{"compound": "tetragonal BaSr2GaO4F", "space_group": "I4/mcm", "system": "Ge_Ga center, 1 in 4", "method": "DD-r2SCANH", "calculated largest gap near EF [eV]": 4.271, "calculated gap between the highest occupied and lowest unoccupied levels [eV]": 2.316, "total spin magnetic moment of the cell [μB]": 1, "maximum spin magnetic moment on a single atom [μB]": 0.155}
{"compound": "rhombohedral MgCdZn4S6", "space_group": "R3", "system": "Hg_Cd center, 1 in 4", "method": "MS-B86bl", "calculated largest gap near EF [eV]": 2.436, "calculated gap between the highest occupied and lowest unoccupied levels [eV]": 2.436}
{"compound": "tetragonal ordered In0.2Al0.8P0.4As0.6", "space_group": "I-4m2", "system": "neutral Al_As center (next to 2 Al and 2 In), 30-atom cell", "method": "r2SCAN", "calculated largest gap near EF [eV]": 0.485, "calculated gap between the highest occupied and lowest unoccupied levels [eV]": 0.000}
{"compound": "AgAlSSe", "space_group": "I212121", "system": "Ga substituting for Al, 1 in 8", "method": "GW (G0W0@r2SCAN)", "calculated largest gap near EF [eV]": 2.469, "calculated gap between the highest occupied and lowest unoccupied levels [eV]": 2.469}
{"compound": "tetragonal Ba3InSe4Cl", "space_group": "I4/mcm", "system": "neutral Li_i center, 36-atom cell", "method": "HSE06", "calculated largest gap near EF [eV]": 2.026, "calculated gap between the highest occupied and lowest unoccupied levels [eV]": 0.749, "total spin magnetic moment of the cell [μB]": 1, "maximum spin magnetic moment on a single atom [μB]": 0.173}
{"compound": "half-Heusler TaCoSn", "space_group": "F-43m", "system": "Ti substituting for Ta, 1 in 8", "method": "r2SCAN", "calculated largest gap near EF [eV]": 1.108, "calculated gap between the highest occupied and lowest unoccupied levels [eV]": 0.000}
{"compound": "trigonal Cs2NaMnH6", "space_group": "P-3m1", "system": "neutral V_Mn center, 60-atom cell", "method": "HSE06", "calculated largest gap near EF [eV]": 1.673, "total spin magnetic moment of the cell [μB]": 13, "maximum spin magnetic moment on a single atom [μB]": 2.417}
{"compound": "triclinic InGa3Al3Sb7", "space_group": "P1", "system": "neutral O_i center, 28-atom cell", "method": "HISS", "calculated largest gap near EF [eV]": 1.355, "calculated gap between the highest occupied and lowest unoccupied levels [eV]": 1.355}
{"compound": "vacancy-ordered double perovskite Cs2TeBr6", "space_group": "Fm-3m", "system": "I substituting for Br, 1 in 24", "method": "PBEsol+D3", "calculated largest gap near EF [eV]": 1.547, "calculated gap between the highest occupied and lowest unoccupied levels [eV]": 1.547, "expt.": "undoped Cs2TeBr6 (Fm-3m): optical gap 2.68 eV (powder, UV-visible absorption)"}
{"compound": "monoclinic ordered Mg0.5Cd0.5S0.5Se0.5", "space_group": "Cm", "method": "PBEsol", "calculated largest gap near EF [eV]": 1.560, "calculated gap between the highest occupied and lowest unoccupied levels [eV]": 1.560}
{"compound": "monoclinic wolframite ScNbO4", "method": "DD-r2SCANH", "calculated largest gap near EF [eV]": 5.617, "calculated gap between the highest occupied and lowest unoccupied levels [eV]": 5.617, "expt.": "band gap 4.8 eV (monoclinic wolframite-type, powder, UV-vis diffuse reflectance)"}
{"compound": "orthorhombic BaScCuSe3", "space_group": "Cmcm", "system": "As_Se center (6-fold site), 1 in 18", "method": "r2SCAN", "calculated largest gap near EF [eV]": 0.819, "calculated gap between the highest occupied and lowest unoccupied levels [eV]": 0.000}
{"compound": "chalcopyrite ZnSiP2", "space_group": "I-42d", "method": "TPSSh", "calculated largest gap near EF [eV]": 1.883, "calculated gap between the highest occupied and lowest unoccupied levels [eV]": 1.883, "expt.": "band gap 2.1 eV (chalcopyrite, earlier experiments on single crystals)"}
{"compound": "2H-LiTaS2", "method": "LDA", "calculated largest gap near EF [eV]": 0.699, "calculated gap between the highest occupied and lowest unoccupied levels [eV]": 0.699}
{"compound": "orthorhombic Ba2SrO3", "space_group": "Fddd", "system": "N_O center (site 1 of 2), 1 in 12", "method": "HSE06", "calculated largest gap near EF [eV]": 2.312, "calculated gap between the highest occupied and lowest unoccupied levels [eV]": 2.312, "total spin magnetic moment of the cell [μB]": 1}
{"compound": "chalcopyrite CdSiAs2", "system": "Ca_Cd center, 1 in 8", "method": "r2SCANh", "calculated largest gap near EF [eV]": 1.558, "calculated gap between the highest occupied and lowest unoccupied levels [eV]": 1.558, "expt.": "undoped CdSiAs2 (I-42d): band gap 1.6 eV"}